Computed values

PBEsol run on cubic Ni7Au [Fm-3m] finished: D(E) averaged from about 0.2 eV below to about 0.2 eV above E_F = 1.680 states/eV per atom, degree of spin polarisation around E_F = -80.37 %, G_Hill = 92.48 GPa, Young's modulus (Voigt–Reuss–Hill average) = 243.3 GPa, C11 = 295.7 GPa, C12 = 181.7 GPa
PBEsol run on monoclinic TaNb2C3 [C2/m], fixed TaNb2N3 cell finished: D(E) averaged from about 0.4 eV below to about 0.4 eV above E_F = 0.481 states/eV per atom
PBEsol run on tetragonal Ti3W2Al11 [P4mm], under uniaxial strain of -0.8% in the [110] direction finished: average strain perpendicular to the loading direction = 0.136 %
PBE run on cristobalite-type BPO4 [I-4], -1% uniaxial strain along [110] finished: lowest optical phonon frequency at Γ (imaginary shown as negative) = 218.9 cm⁻¹, ⟨ε_∞⟩ = 2.601, orientationally averaged refractive index in the long-wavelength limit = 1.613; vs observed: unstrained BPO4 (high-cristobalite type, I-4): refractive index = 1.597 (at 589 nm, mean index); unstrained BPO4 (tetragonal I-4): electronic permittivity = 2.7 (single crystal, in the basal plane, 300 K, FTIR reflectivity)
r2SCAN run on trigonal Ga3Al3As5Sb [P3m1], ε_biax = -2% in the (0001) plane finished: V/N = 23.1 Å^3/atom
PBEsol run on tetragonal Au2Cu2InSb [I4mm] finished: V/N = 17.7 Å^3/atom
r2SCAN run on Al2SeS, two-dimensional structure, biaxial in-plane strain ε = -1% finished: electron affinity (EA) = 3.87 eV
PBEsol run on α-potassium hydrogen difluoride [I4/mcm], under uniaxial strain of +0.75% in the [110] direction finished: calculated smallest direct gap = 7.120 eV
MACE-MPA-0 (machine-learned potential) run on In4P2AsSb [P-4m2], +1.5% biaxial strain in the (001) plane finished: V/N = 29.9 Å^3/atom
MACE-MPA-0 (machine-learned potential) run on orthorhombic Ni5AuSn2 [Amm2], P = 5 GPa finished: V/N = 13.5 Å^3/atom
PBEsol run on orthorhombic MgCd2ZnSe4 [Amm2], under uniaxial strain of -3.6% in the [100] direction finished: V/N = 25.8 Å^3/atom
PBE run on H2TaNbO6 [R3] finished: electron effective mass = 0.78 mₑ
GFN1-xTB (tight binding) run on trigonal Ge5Si3 [P3m1] finished: V/N = 23.3 Å^3/atom
PBE run on V2WMoTe8 [P3m1], +0.5% biaxial strain in the (0001) plane finished: D(E) averaged from about 0.4 eV below to about 0.4 eV above E_F = 0.290 states/eV per atom, degree of spin polarisation around E_F = -14.16 %, highest spin magnetic moment among all atomic sites = 1.246 μ_B
MACE-MPA-0 (machine-learned potential) run on monoclinic CSi7 [Pm] finished: V/N = 17.7 Å^3/atom
MACE-MPA-0 (machine-learned potential) run on monoclinic Ba2TiRuO6 [C2/m] finished: lowest optical phonon frequency at Γ (imaginary shown as negative) = -250.6 cm⁻¹
PBEsol run on rhombohedral Cd2SeTe [R-3m] finished: V/N = 24.7 Å^3/atom
BLYP run on Pb6MgSe7 [R-3m] finished: electron effective mass = 0.22 mₑ
GW (G0W0 from PBE) run on tetragonal zirconium oxysulfide [P4/nmm] finished: calculated VBM–CBM gap = 1.64 eV
PBE run on rhombohedral barium hexafluorotitanate [R-3] finished: calculated density = 2.887 g/cm^3, average nearest-neighbor distance ⟨d_NN⟩ = 1.983 Å, lattice parameter along the a axis = 6.168 Å, mean distance d_avg of the 6 nearest atoms from the Ti site = 1.892 Å
r2SCAN run on trigonal In2Al3BN6 [P3m1] finished: electron effective mass = 0.25 mₑ
PBE run on In2Ga2AlN5 [C2221], +0.5% uniaxial strain along [010] finished: maximum distance from N to its first-shell neighbors = 2.163 Å, average strain perpendicular to the loading direction = -0.185 %
PW91 run on PbGe3Si2N8 [Pm] (remark: doubtful) finished: m_h* (harmonic average over directions) = 3.364 mₑ
rev-vdW-DF2 run on trigonal GaGe2SbSe5 [P3m1] finished: formation energy per atom = -0.30 eV atom⁻¹
vdW-DF2 run on TiTaC2 [R-3m], on the lattice of ZrTaC2 finished: D(E) averaged from about 0.2 eV below to about 0.2 eV above E_F = 0.380 states/eV per atom
PBE0 run on cubic CsRbScTlCl6 [F-43m] finished: calculated smallest direct gap = 5.204 eV
PET-OMat-S (machine-learned potential) run on tetragonal MoAl2 [P4/mmm], ε_biax = -1.5% in the (001) plane finished: lowest optical phonon frequency at Γ (imaginary shown as negative) = 156.8 cm⁻¹
HSE06@PBE run on trigonal MgZnO2 [P3m1], P = 10 GPa finished: calculated VBM–CBM gap = 3.84 eV; vs observed: MgZnO2 (alloy, P63mc): band gap = 4.5 eV (film)
GFN1-xTB (tight binding) run on monoclinic SnSi5C6 [C2], ε_biax = +2.4% in the (100) plane finished: V/N = 12.0 Å^3/atom
MACE-MPA-0 (machine-learned potential) run on tetragonal CaLaAlO4 [I4mm], ε_biax = +3% in the (110) plane finished: strain energy = 20.59 meV per atom, avg. in-plane stress (+ = tension) = 8.422 GPa
PBEsol run on alpha-cristobalite germania [P41212] finished: calculated density = 3.899 g/cm^3, average nearest-neighbor distance ⟨d_NN⟩ = 1.753 Å, lattice parameter along the a axis = 4.981 Å, mean distance d_avg of the 4 nearest atoms from the Ge site = 1.754 Å; vs observed: a = 4.99, c = 7.06 Å (α-cristobalite type); GeO2 (amorphous): density = 3.65 g/cm³ (293 K)
LDA run on TaWC2 [C2/m], -2.25% biaxial strain in the (001) plane finished: V/N = 10.2 Å^3/atom